Simulation summary

Hg6TeS5 (P31m, no. 157) was studied in GGA-PBEsol, where its volume per atom equals 27 A^3/atom.
IrCo2 (P-3m1, no. 164) (+0.8% biaxial strain in the (0001) plane) was studied in GGA-PBEsol, where its volume per atom equals 12 A^3/atom.
Ge2Si2C (Imm2) was studied in GFN1-xTB (tight binding), where its volume per atom equals 18 A^3/atom.
Within SOGGA, Al2NAs (R-3m, no. 166) is found to have a volume per atom of 15 A^3/atom.
SrRu2O6 (P-31m, no. 162) was studied in optB88-vdW, where its volume per atom equals 14 A^3/atom.
Within r²SCAN, Lu6In2O (Fm-3m, no. 225) (+2% biaxial strain in the (001) plane) is found to have a volume per atom of 24 A^3/atom.
Within GGA-PBEsol, Ru2PtAl3 (P4/mmm, no. 123) is found to have a volume per atom of 14 A^3/atom.
Within HSE, Cs4Ca2Cl4IBr3 (Amm2, no. 38) (+1% uniaxial strain along [010]) is found to have a volume per atom of 40 A^3/atom.
rubidium tantalate (RbTaO3) (Pm-3m, no. 221) was studied in r2SCAN+SOC, where its volume per atom equals 13 A^3/atom. Experiment gives RbTaO3 (C2/m) a volume of 16.53 Å³/atom (diffraction).
Bi4S3Te3 (Cm, no. 8) was studied in r2SCAN+D3(BJ), where its volume per atom equals 30 A^3/atom.
Within r2SCAN+rVV10, La2PbI2 (R-3m) (-1% biaxial strain in the (001) plane) is found to have a volume per atom of 40 A^3/atom.
Within DFT-LDA, Rb2AgCl (Cmcm, no. 63) is found to have a volume per atom of 34 A^3/atom.
Within GGA-PBEsol, V2MnIr9 (P4/mmm) (remark: not the ground state) is found to have a volume per atom of 14 A^3/atom.
Mn3Fe2Co2 (R3m) (+0.5% biaxial strain in the (0001) plane) was studied in MEAM (force field), where its volume per atom equals 12 A^3/atom.
Rh4Zn3Sn (I4/mmm, no. 139) was studied in GGA-PBEsol, where its volume per atom equals 14 A^3/atom.
CsMnOsO6 (P-31m, no. 162) was studied in PET-OMat-S (machine-learned potential), where its volume per atom equals 17 A^3/atom.
Within GGA-PBEsol, SnGa2GeP4 (Fmm2, no. 42) is found to have a volume per atom of 21 A^3/atom.
Pb2Zn2S3Se (R3m, no. 160) was studied in MACE-MPA-0+D3(BJ) (machine-learned potential), where its volume per atom equals 21 A^3/atom.
Within HSE, strontium zinc oxide (SrZnO2) (R-3m, no. 166) (+1% biaxial strain in the (10-10) plane) is found to have a volume per atom of 19 A^3/atom. When unstrained SrZnO2 (Pnma) is measured, the volume is 13.90 Å³/atom (diffraction).
Within GGA-PBEsol, Nb6MoCu5 (Immm, no. 71) is found to have a volume per atom of 15 A^3/atom.
Within r²SCAN, MgAu2SnS4 (I-42m, no. 121) is found to have a volume per atom of 23 A^3/atom.
Within MACE-MPA-0 (machine-learned potential), Na2ScRuO6 (Fm-3m) is found to have a volume per atom of 13 A^3/atom.
Within MS-PBEl, LuV2 (P6/mmm, no. 191) is found to have a volume per atom of 18 A^3/atom.
Pb2ZrO2Se2 (I4/mmm, no. 139) (+1% uniaxial strain along [110]) was studied in r²SCAN, where its volume per atom equals 21 A^3/atom.
Within r²SCAN, ZrRhAl5 (P4/mmm) (-2.4% biaxial strain in the (100) plane) is found to have a volume per atom of 16 A^3/atom.
Pd6AuAl2 (Fmmm, no. 69) was studied in r²SCAN, where its volume per atom equals 15 A^3/atom.
Zr6CuAuAl4 (I4/mmm) was studied in r2SCAN+rVV10, where its volume per atom equals 19 A^3/atom.
Within SevenNet-0 (machine-learned potential), Ca2Y2O4IBr (P4mm, no. 99) is found to have a volume per atom of 21 A^3/atom.
Within GGA-PBEsol, Fe2Pt2PdNi2 (C2/m, no. 12) (-0.5% uniaxial strain along [001]) is found to have a volume per atom of 13 A^3/atom.
Within GGA-PBEsol, Cd5Se3Te2 (C2/m, no. 12) (at 1.5 GPa) is found to have a volume per atom of 24 A^3/atom.
HfSn2TiS8 (C2/m, no. 12) (+1.2% biaxial strain in the (001) plane) was studied in r²SCAN, where its volume per atom equals 23 A^3/atom.
Y2Co4Si3P (P4mm) (-2% uniaxial strain along [110]) was studied in GGA-PBEsol, where its volume per atom equals 14 A^3/atom.